DFT results

Formula	Space group	Case	Functional	Computed energy gap [eV]	experiment
NaN3	R-3m	at 1.5 GPa	r²SCAN	4.35	-
C54-titanium disilicide	-	+1.5% [010] uniaxial strain, lateral dimensions fixed	LDA	0.00	unstrained TiSi2 (Fddd): band gap 0 eV (a metal, no gap)
cubic Laves phase Pt₂Y	-	fixed YIr₂ cell	PBE	0.00	unstrained Pt2Y (C15, Fd-3m): band gap 0 eV (a metal, no gap)
rhombohedral Ba₂BiO₆Ta	-	-	HSE06@PBE	3.66	Ba2BiO6Ta (R-3): band gap 3.2 eV (film, 40 nm, optical absorption)
Ga3AlSb4	P-43m	-	HSE06@PBE	0.96	-
Rb2PtTe2	Immm	-	HSE06@PBE	1.49	-
HfWVC3	P3m1	-	r²SCAN	0.00	-
wurtzite cadmium(II) selenide	P6₃mc	at 0.5 GPa	PBE0	2.08	CdSe (hexagonal, P63mc) at ambient pressure: band gap 1.7 eV